First-principles data

Compound  Space group  System  Method  Remark  Volume [Å³/atom]  lab value
Rb2TeCl4Br2  I4/mmm  -  DFT-r2SCAN  -  32.1  -
MgSSe$_2$Te$_3$Zn$_5$  Pm, no. 6  -  DFT (LDA)  -  24.4  -
B$_4$Cr$_3$W  Pc, no. 7  +2.4% biaxial strain in the (001) plane  DFT-PBEsol  -  9.0  -
Pt$_5$Re  P-62m, no. 189  -  r2SCAN-L  -  15.5  -
AlPt$_4$Zn$_3$  I4/mmm, no. 139  -  r2SCAN+SOC  -  14.2  -
N  P42/mnm  -  r2SCAN+D3(BJ)  doubtful: two programs disagree under rVV10  21.1  -
EuFLiTe  P4/nmm, no. 129  -  DFT-r2SCAN  -  21.7  -
CrNb$_2$TaW$_4$  R-3m, no. 166  -  GAM  -  16.2  -
C$_3$Hf$_3$NTi  Amm2, no. 38  -  DFT-r2SCAN  -  11.7  -
Ba$_2$NiO$_6$Pt  P3m1, no. 156  -  CHGNet 0.3.0+D3(BJ) (machine-learned potential)  doubtful  14.3  -
C$_2$H$_6$N$_{10}$S$_2$  P-1, no. 2  at 6 GPa  rVV10  -  8.9  -
AuCoIn$_2$Pd$_2$  P-4m2, no. 115  -  DFT-PBEsol  -  16.9  -
CrTa$_2$Zn  P4/mmm, no. 123  -  SCAN  -  15.0  -
CuPtSc$_3$  P2/m, no. 10  -  DFT-r2SCAN  -  20.0  -
Cu$_2$In$_2$S$_5$Zn  P1, no. 1  -  DFT-PBEsol  -  20.4  -
U3Si  I4/mmm  started as Fmmm  PET-OMat-S (machine-learned potential)  -  19.1  U3Si (Pm-3m): volume 20.52 Å³/atom (diffraction)
CoFeNi$_5$  R3m, no. 160  -  DFT-r2SCAN  -  10.7  -
neon  Fm-3m, no. 225  -  rVV10  doubtful: two programs disagree under rVV10  18.1  -
C$_6$H$_8$N$_2$O$_4$S  P2$_1$/m, no. 11  -  r2SCAN+D4  -  10.1  -
Ba$_2$Br$_2$FH  P-4m2, no. 115  -  DFT-PBEsol  -  24.3  -
MgPd$_4$Zn$_3$  P4/mmm, no. 123  -  DFT-r2SCAN  -  14.3  -
Mn4Pt2LiCu  C222  -  DFT-HSE06  -  14.7  -
cinnabar (mercury sulfide)  P3$_2$21, no. 154  -  r2SCAN+D3(BJ)  -  24.2  volume 23.55 Å³/atom (diffraction)
Pd3Au2Al  Cmmm  -  DFT-r2SCAN  -  15.6  -
lutetium niobate  I4$_1$/amd, no. 141  -  DFT-HSE06  -  14.1  -
Mg$_2$S$_4$Si  P-3m1, no. 164  -  DFT-PBEsol  -  19.7  -
AsCdPbSb  I2$_1$2$_1$2$_1$, no. 24  -  PET-OMat-S (machine-learned potential)  -  34.5  -
Ga2GeN  P63/mmc  -  DFT-PBEsol  -  13.8  -
BIn$_3$N$_6$Sc$_2$  P3m1, no. 156  -  DFT-HSE06  -  11.0  -
Ba$_3$Sn$_5$  Cmcm, no. 63  +2% biaxial strain in the (001) plane  SG4  -  34.4  unstrained Ba3Sn5 (Cmcm): volume 34.51 Å³/atom (diffraction)
AuCuPtSc  Pmmm, no. 47  -  DFT-PBEsol  -  15.5  -
CaLa2SnO6  R-3  -  WC  -  14.5  -